First-principles data

TiVGe2 in R-3m was studied in LAK, where its heat of formation equals -0.11 eV/atom.

Within rigid-ion Morse (force field), Zr2TiSiO8 in I-4m2 is found to have a Hill-averaged shear modulus G_H of 83.18 GPa, a modulus of elasticity (Hill average) of 222.8 GPa, a C11 of 433.3 GPa, a C12 of 152.3 GPa, a C13 of 126.5 GPa and a C33 of 407.1 GPa.

Ga5AlN6 in Cm was studied in PET-MAD-S 1.6 (machine-learned potential), where its Hill-averaged shear modulus G_H equals 112.8 GPa, its modulus of elasticity (Hill average) equals 283.0 GPa, its Voigt-Reuss-Hill Poisson ratio ν_VRH equals 0.255, its Vickers hardness predicted by an empirical model equals 17.03 GPa, its longitudinal wave speed c_L in a polycrystal equals 7.770 km s⁻¹ and its polycrystalline transverse sound velocity equals 4.458 km s⁻¹.

Within PET-OMat-S (machine-learned potential), Si2N2O in Cmc21 (-3% biaxial strain in the (010) plane) is found to have a volume per atom of 11.6 Å³ per atom. Measurements on unstrained Si2N2O (Cmc21) find a volume of 11.70 Å³/atom (diffraction).

ZnHg3SeTe3 in P4/mmm was studied in PBE, where its calculated energy band gap equals 0.00 eV.

Tl3AsSe2S in Cm (at 2 GPa) was studied in PW91, where its calculated energy band gap equals 0.15 eV.

Within PET-OMAD-S (machine-learned potential), Zr2CSi in Pmc21 is found to have an incompressibility of 174 GPa.

InGa3S4 in P3m1 was studied in PET-OMat-S+D3(BJ) (machine-learned potential), where its volume per atom equals 22.5 Å³ per atom.

TaNbP2 in P-6m2 was studied in PBEsol, where its crystallographic density D_x equals 8.864 g/cm^3, its mean nearest-neighbour distance equals 2.519 Å, its a-axis lattice constant equals 3.356 Å, its cell length c equals 6.448 Å and its mean distance d_avg of the 6 nearest atoms from the P site equals 2.521 Å.

A 2D sheet of InTe (indium monotelluride) was studied in PBE, where its mean nearest-neighbour distance equals 2.854 Å, its out-of-plane distance between the outermost atoms equals 5.595 Å, its a-axis lattice constant equals 4.383 Å and its mean distance d_avg of the 3 nearest atoms from the Te site equals 2.885 Å.

Ba2ZrPbO6 in P4/mmm (ε_biax = +0.5% in the (110) plane) was studied in vdW-DF-C09, where its CBM effective mass equals 0.27 m0.

KNbCl6 (potassium hexachloroniobate(V)) in F-43m ((001) plane strained biaxially by +2.4%, remaining dimensions unchanged) was studied in LDA, where its softest optical mode frequency at q = 0 (negative if unstable) equals -29.32 cm⁻¹.

WSSe in P-6m2 (-0.8% biaxial strain in the (0001) plane) was studied in LDA, where its calculated smallest valence-to-conduction band gap at the same k-point equals 1.626 eV. When WSSe (alloy, P63/mmc) is measured, the optical gap is 1.77 eV (1 layer, micro-photoluminescence peak).

A-type lanthanum oxide (ε_biax = +0.75% in the (0001) plane) was studied in PBEsol, where its strain perpendicular to the (0001) plane equals -0.976 %.

Within PET-OMat-S (machine-learned potential), Ta3VO10 in Pm (ε_biax = +3.6% in the (001) plane) is found to have an elastic strain energy of 26.06 meV per atom and an average in-plane stress (tensile positive) of 7.286 GPa.

Within MACE-MPA-0 (machine-learned potential), HfTa4C5 (tetratantalum hafnium pentacarbide) in Immm (remark: without LO-TO splitting) is found to have a highest optical phonon frequency at Γ of 638 cm⁻¹.

Within AM05, Cd5S2SeTe2 in I-4m2 (uniaxial [001] strain of -1.2%) is found to have a volume per atom of 29.4 Å³ per atom.

FePt2Co in P4/mmm was studied in PET-OMat-S (machine-learned potential) (remark: without LO-TO splitting), where its highest optical phonon frequency at Γ equals 251 cm⁻¹.

Within AM05, Ni2CuZn3 in P4/mmm (ε_biax = -1% in the (110) plane) is found to have an electronic density of states near the Fermi level (within about 0.2 eV) of 0.354 states/eV per atom.

VN (vanadium nitride) in P6_3/mmc (ε_biax = -0.5% in the (0001) plane) was studied in PBEsol (remark: without LO-TO splitting), where its highest optical phonon frequency at Γ equals 723 cm⁻¹.

YInN2 in P3m1 was studied in LDA, where its C33 equals 98.98 GPa, its C44 equals 47.96 GPa, its Voigt-Reuss-Hill Poisson ratio ν_VRH equals 0.367, its longitudinal wave speed c_L in a polycrystal equals 5.147 km s⁻¹, its polycrystalline transverse sound velocity equals 2.362 km s⁻¹ and its Debye temperature from elastic wave velocities equals 314.0 K.

TiCu in P-6m2 was studied in PBEsol, where its volume per atom equals 13.8 Å³ per atom. In the lab, TiCu (P4/mmm) shows a volume of 14.08 Å³/atom (diffraction).

HfZr2Si3C6 in P31m was studied in SCAN, where its directionally averaged hole effective mass (harmonic mean) equals 0.429 m0.

Rh3Si2 in P-3m1 (+1% biaxial strain in the (0001) plane) was studied in LAK, where its electronic density of states near the Fermi level (within about 0.2 eV) equals 0.242 states/eV per atom, its elastic strain energy equals 2.531 meV per atom and its average in-plane stress (tensile positive) equals 2.896 GPa.

WN (tungsten mononitride) in P6_3/mmc (ε_biax = +3% in the (0001) plane) was studied in PBEsol, where its strain perpendicular to the (0001) plane equals -1.776 %.

TaTiSi2 in Cmmm (-2% biaxial strain in the (001) plane) was studied in PET-OMat-S (machine-learned potential) (remark: without LO-TO splitting), where its highest optical phonon frequency at Γ equals 379 cm⁻¹.

Within r2SCAN, Sr2HfZrO6 in P2_1/c (ε_biax = +1.6% in the (001) plane) is found to have an a-axis lattice constant of 8.319 Å, a lattice parameter b of 5.873 Å, a cell length c of 5.741 Å, a crystallographic density D_x of 6.405 g/cm^3, a mean nearest-neighbour distance of 2.185 Å and a shortest Zr–neighbor distance in the first coordination shell of 2.096 Å.

defect chalcopyrite mercury gallium selenide was studied in PBE, where its softest optical mode frequency at q = 0 (negative if unstable) equals 47.37 cm⁻¹.

Within revPBE, PbSrTi2O6 in Fm-3m (at the lattice parameters of BaSrTi2O6) is found to have a calculated smallest valence-to-conduction band gap at the same k-point of 1.981 eV.

Within PBE, Mg2AuGe in F-43m (at the lattice parameters of Mg2CuGe) is found to have an electronic density of states near the Fermi level (within about 0.2 eV) of 0.497 states/eV per atom and an average electron speed at the Fermi level of 8.144 10⁵ m/s.

Mg10TlIn in C2 (-3.6% biaxial strain in the (001) plane) was studied in PET-MAD-S 1.6 (machine-learned potential), where its elastic strain energy equals 12.48 meV per atom and its average in-plane stress (tensile positive) equals -2.441 GPa.

delafossite CuGaO2 in R-3m was studied in r2SCAN, where its volume per atom equals 10.9 Å³ per atom. Measurements on it find a volume of 11.32 Å³/atom (diffraction).